crystal	symmetry	case	method	remark	result	experiment
AlGa$_{4}$N$_{2}$As$_{3}$	No. 160	-	PET-OMAD-S (machine-learned potential)	-	heat of formation -0.22 eV atom⁻¹	-
rubidium cesium mercury arsenide (RbCsHg$_{2}$As$_{2}$)	No. 164	-	r2SCAN	-	lowest optical phonon frequency at Γ (imaginary shown as negative) 30.98 cm⁻¹	-
CsKSe	R-3m	-	PBEsol	-	static dielectric constant ε$_{0}$ 6.6	-
Hf3V3C5N	P4/mmm	-	r2SCAN	-	mass per unit volume 9.713 g cm⁻³; average nearest-neighbor distance 2.168 Å; a 3.154 Å; unit-cell edge length c 13.11 Å; average distance from the Hf site to its 6 nearest neighbors 2.215 Å	-
TiVSn2O8	Immm	-	PBEsol	-	magnetic moment per atom 0.08 Bohr magnetons per atom	-
CrVO4-type indium orthovanadate	-	-0.75% isotropic strain within the (100) plane	PET-MAD-S 1.6+D3(BJ) (machine-learned potential)	-	volume 13.3 A^3/atom	unstrained InVO4 (Cmcm): volume = 13.53 Å³/atom (diffraction)
magnesium tin zinc oxide (Mg$_{4}$SnZnO$_{6}$)	No. 12	-	CAM-B3LYP	-	calculated band gap 4.81 eV	-
3R-niobium disulphide	No. 160	-1% isotropic strain within the (0001) plane	r²SCAN+D3(BJ)	without LO-TO splitting	top zone-centre optical mode 395 cm⁻¹	unstrained NbS2 (3-layer polytype, R3m): highest zone-centre phonon = 450 cm⁻¹ (Raman spectroscopy)
RuPt2	Cmcm	-	HSE06	-	density of states within about 0.4 eV of the Fermi energy 1.086 states/eV per atom	-
Na2MgH4	I4/mmm	-	SCAN0	doubtful: the cell isn't fully relaxed	volume 12.0 A^3/atom	-
3R-molybdenum(IV) selenide	-	-3% strain along the [11$\bar{2}$0] axis, no transverse cell relaxation	GFN1-xTB (tight binding)	doubtful: it relaxed to a cell whose proportions differ from the given one's by over 8%; without LO-TO splitting	top zone-centre optical mode 295 cm⁻¹	MoSe2 (monolayer, P63/mmc): highest zone-centre phonon = 355.1 cm⁻¹ (monolayer, 4 K, near-resonant Raman)
NaC$_{2}$Se$_{2}$	No. 12	-	r2SCAN	without LO-TO splitting	top zone-centre optical mode 1432 cm⁻¹	-
RbScS2O8	P-3m1	-	r2SCAN	without LO-TO splitting	top zone-centre optical mode 1299 cm⁻¹	-
1T-chromium diselenide	-	-	r²SCAN+rVV10	-	magnetic moment per atom 0.77 Bohr magnetons per atom	-
HfRuIBr5	Cm	-	rVV10	-	heat of formation -1.17 eV atom⁻¹	-
strontium tantalum niobium fluoride (Sr$_{2}$TaNbF$_{14}$)	No. 6	-0.75% isotropic strain within the (001) plane	PBEsol	-	volume 13.0 A^3/atom	-
Pb5SSe3Te	I4mm	-2.25% uniaxial strain along [001]	PBEsol	without LO-TO splitting	top zone-centre optical mode 198 cm⁻¹	-
intermetallic PtCd$_{2}$	No. 225	-	LDA+SOC	without LO-TO splitting	top zone-centre optical mode 149 cm⁻¹	-
fluorite-type LaH2	Fm-3m	-	PBEsol	-	heat of formation -0.67 eV atom⁻¹	formation enthalpy = -48.3 kcal/mol (298 K)
lithium cadmium aluminum sulfide (LiCd$_{2}$AlS$_{4}$)	No. 121	-	AM05	-	effective mass of electrons 0.23 m0	-
NbIrAgAl	F-43m	-	optB88-vdW	without LO-TO splitting	top zone-centre optical mode 239 cm⁻¹	-
nickel(IV) oxide	No. 186	+0.75% isotropic strain within the (0001) plane	LDA	-	calculated minimum vertical band gap 1.120 eV	-
zirconium orthogermanate	No. 88	-	vdW-DF2	-	volume 11.3 A^3/atom	volume = 10.41 Å³/atom (diffraction)
Pb5S3Te2	C2/m	-	AM05	-	calculated band gap 0.41 eV	-
AlBP$_{2}$	No. 31	[100] axis strained uniaxially by +2.25%	r2SCAN	-	maximum first-shell bond length around boron 2.113 Å; mean transverse strain ε$_{trans}$ -0.295 %	-
Al$_{3}$W$_{3}$Nb$_{2}$TaTi$_{3}$	No. 35	-	r2SCAN	-	heat of formation -0.25 eV atom⁻¹	-
YTiCu2	P4/mmm	-	PBEsol	-	heat of formation -0.09 eV atom⁻¹	-
intermetallic CaLa$_{2}$Zn	No. 99	-	PBEsol	-	heat of formation -0.10 eV atom⁻¹	-
strontium manganese germanide (SrMnGe)	No. 129	[001] axis strained uniaxially by -1%	PBEsol	without LO-TO splitting	top zone-centre optical mode 280 cm⁻¹	-
RaMgAsH	P3m1	-	mTASK	-	calculated band gap 3.60 eV	-
intermetallic Hf$_{2}$ZrTaTi$_{8}$	No. 12	-	AM05	-	density of states within about 0.4 eV of the Fermi energy 1.196 states/eV per atom	-
ordered Ge$_{0.5}$Si$_{2.5}$N$_{4}$	No. 216	[111] axis strained uniaxially by +0.8%	PBEsol	-	lowest optical phonon frequency at Γ (imaginary shown as negative) 280.4 cm⁻¹; mean κ$_{lat}$ (T = 300 K) 76.11 W/(m K); basal-plane (⊥ c) lattice thermal conductivity at T = 300 K 75.75 W/(m K); c-axis lattice thermal conductivity at 300 K 76.82 W/(m K); mean phonon thermal conductivity κ$_{ph}$ at 300 K, excluding phonon-isotope scattering 80.98 W/(m K)	-